Simulation summary

- BaYFe2O5 (space group Pmma): r2SCAN+U density ρ 5.91 g/cm3, energy above the lowest-energy combination of other phases 19 meV/atom
- SnNi$_2$Tb$_2$ (space group P4/mbm, no. 127), (001) slab, slab: large: r2SCAN DFT-r2SCAN adsorption energy of atomic oxygen -3.22 eV
- Ruddlesden–Popper Sr3Ti2O7 (space group I4/mmm): HSE06 cell volume per atom 12.8 Å3/atom; vs lab value: volume 12.92 Å³/atom (diffraction)
- GdH$_2$Cl (space group R-3m, no. 166): r2SCAN+rVV10 bulk modulus B$_0$ 40 GPa
- K2ThF6 (space group P-62m): r2SCAN+rVV10 computed electronic band gap 7.26 eV
- ZrNiAl-type AlPdY: r2SCAN formation energy per atom -0.90 eV atom⁻¹
- Al$_2$CoFe$_4$ (space group R3m, no. 160), (11-23) slab: r2SCAN surface energy 2.28 J m-2
- Zn$_2$CaSrAs$_3$ (space group C2/m, no. 12), interstitial lithium atom (Li$_\text{i}$): the study of a defect (r2SCAN, against HSE06's band edges) formation energy of the defect with the Fermi level at mid-gap, under growth conditions that favour it 0.60 eV, ΔE$_f$ of the interstitial (E$_F$ at mid-gap, μ of the pure element) -0.51 eV
- Nb$_2$TaC$_2$ (space group R-3m, no. 166): r2SCAN formation energy per atom -0.65 eV atom⁻¹
- sulvanite Cu3NbTe4 (space group P-43m): r2SCAN+rVV10 (remark: another defect is cheaper) lowest energy change on exchanging the positions of two dissimilar atoms 2.86 eV
- BiGaO3 (space group Pcca): r2SCAN+rVV10 Wulff shape elongation 1.07, flatness of the equilibrium crystal habit 1.02, percentage of total facet area from the dominant form in the equilibrium morphology 23 %, surface energy weighted by Wulff facet area fractions 0.87 J m-2, ΔE$_f$ (5 nm particle) -1.646 eV atom⁻¹, ECS sphericity 0.92
- CaNdTe2 (space group P4/mmm): r2SCAN+rVV10 (remark: 4f moments left out) total magnetic moment per atom 0.00 μ_B/atom
- Al$_{13}$Fe$_2$ (space group P-1, no. 2), (012) slab: r2SCAN electron work function 4.13 eV
- Al$_2$Cu$_3$La (space group Cmmm, no. 65), (130) slab: r2SCAN surface energy 1.45 J m-2
- Mn$_2$LiN$_3$ (space group Cmc2$_1$, no. 36): r2SCAN cell volume per atom 10.8 Å3/atom
- TiMoAs2 (space group Pmc21), (110) surface, slab: large: RPBE ΔE$_{ads}$(CO) at the RPBE level -1.383 eV